Computed values

[r2SCAN+rVV10] Bi2MoO5 (P-1): mean atomic volume = 18.2 Å³/atom
[r²SCAN] CuHg(SeO3)2 (P21/c): mean atomic volume = 14.8 Å³/atom; vs experiment: volume = 14.51 Å³/atom (293 K, diffraction)
[r2SCAN+rVV10] Pb5Se4Cl2 (C2/m): mean atomic volume = 30.8 Å³/atom
[r²SCAN] ZrNbFe4 (F-43m): mean atomic volume = 14.3 Å³/atom